Simulation summary

- hexagonal Al3 Cu1 La3 Si2 (No. 189): PBEsol cell volume per atom 21.4 Å³/atom
- triclinic Ba5 Bi2 P1 (No. 2), germanium substitutional on bismuth (GeBi), 1 of 8 replaced: r2SCAN density of electronic states g(E) within roughly 0.4 eV on either side of the Fermi level 0.531 states/eV per atom
- orthorhombic Fe1 Ge1 O1 Se1 (No. 29), 2D form, 2-layer: PBEsol+DMFT (remark: not the ground state) largest long-lived d-shell local moment in the paramagnetic state 3.819 μB, maximum instantaneous local moment of a d shell 3.856 μB
- hexagonal ditungsten trinitride (No. 194), 2D form, number of layers: 1: optB88-vdW (remark: doubtful: it includes the strain energy of another functional's geometry) formation energy -0.21 eV/atom
- Ru3Co (P63/mmc), (10-10) surface, 9.1 Å film: r2SCAN (remark: doubtful) work function 4.81 eV
- LiRuO3 (R3c): PBEsol calculated band gap 0.00 eV
- tetragonal C2 Nb1 Ta1 (No. 129), hafnium substitutional on niobium (HfNb), 1 of 8 replaced: r2SCAN lattice parameter along the a axis 3.170 angstrom, lattice parameter c 8.952 angstrom, mean dopant–neighbour distance over the 6 closest atoms 2.259 angstrom, relative change in volume per atom 0.605 %
- tetragonal zirconium oxide, gold substitutional on zirconium (AuZr), 1 of 16 replaced: vdW-DF-cx (remark: doubtful: it includes the strain energy of another functional's geometry) substitution energy 12.97 eV
- hexagonal Al3 Cr1 (No. 194), (0001)-oriented surface, 9.1 Å thick film: PBEsol+DMFT largest long-lived d-shell local moment in the paramagnetic state 2.520 μB, maximum instantaneous local moment of a d shell 3.040 μB
- rhombohedral Al1 Lu1 O6 Y2 (No. 148), neutral interstitial hydrogen (H_i), 30 atoms per supercell: HSE06 calculated widest DOS gap near the Fermi level E_F 4.774 eV, calculated highest occupied to lowest unoccupied eigenvalue gap 0.957 eV, total magnetic moment per cell 1 μB, maximum site-projected spin moment 0.148 μB
- monoclinic La2 O6 Sc1 Ti1 (No. 14), (0 1 0)-oriented surface, 8.5 Å thick film: r²SCAN+D3(BJ)-ATM E_vac − E_VBM 2.87 eV
- La4Ti3O12 (R-3), S substituting for O (4-fold site), 1 in 24: GW (G0W0@r²SCAN) calculated widest DOS gap near the Fermi level E_F 4.173 eV, calculated highest occupied to lowest unoccupied eigenvalue gap 4.173 eV; vs experiment: undoped La4Ti3O12 (R-3): band gap = 3.9 eV (powder, diffuse reflectance)
- tetragonal Ag1 Se2 Y1 (No. 113): MS2 calculated widest DOS gap near the Fermi level E_F 1.134 eV, calculated highest occupied to lowest unoccupied eigenvalue gap 1.134 eV
- cubic Cr1 Ru1 (No. 221): r²SCAN-L density of electronic states g(E) within roughly 0.4 eV on either side of the Fermi level 1.379 states/eV per atom, DOS spin polarization near E_F 82.71 %, maximum site-projected spin moment 2.184 μB
- monoclinic Ag1 S4 Y5 (No. 12): PET-MAD-S 1.6 (machine-learned potential) G_VRH 33.56 GPa, polycrystalline Young's modulus (Hill) 88.41 GPa, maximum zone-centre vibrational frequency of the computational cell 270.1 cm⁻¹, ν_VRH 0.317, longitudinal wave speed c_L in a polycrystal 4.962 km/s, transverse sound velocity v_t of the polycrystalline aggregate 2.568 km/s
- Fe4PtNi3 (R3m): EAM (force field) elastic tensor component C44 41.83 GPa, ν_VRH 0.359, longitudinal wave speed c_L in a polycrystal 4.437 km/s, transverse sound velocity v_t of the polycrystalline aggregate 2.081 km/s, θ_D^el 307.1 K
- tetragonal Bi3 La4 Te1 (No. 139): MACE-MPA-0 (machine-learned potential) compression modulus 49 GPa
- orthorhombic Bi1 O8 Sc2 W1 (No. 65): MACE-MPA-0 (machine-learned potential) softest optical mode frequency at q = 0 (negative if unstable) 51.58 cm⁻¹
- MgBeSn2As4 (I-4): vdW-DF2 (remark: doubtful: it includes the strain energy of another functional's geometry) formation energy -0.21 eV/atom
- monoclinic Cs2 F4 O2 Os1 (No. 12), (0 1 0)-oriented surface, 12.6 Å thick film: HSE06 calculated band gap 2.78 eV
- orthorhombic Ni1 Sc6 Zn5 (No. 65): r2SCAN formation energy -0.43 eV/atom
- orthorhombic Sc1 Zn3 Zr1 (No. 63): PET-OMat-S (machine-learned potential) cell volume per atom 18.2 Å³/atom
- tetragonal Au2 Ba4 O8 Sr1 (No. 139), lanthanum substitutional on barium (LaBa), 1 of 12 replaced: HSE06 (remark: doubtful: a missing or small moment may come from starting with too little spin, or none) total magnetic moment per cell 0.000 μB, maximum site-projected spin moment 0.000 μB
- HoRu2Si2 (I4/mmm): PBEsol+DMFT largest long-lived d-shell local moment in the paramagnetic state 0.053 μB, maximum instantaneous local moment of a d shell 1.420 μB, quasiparticle mass renormalisation 1.074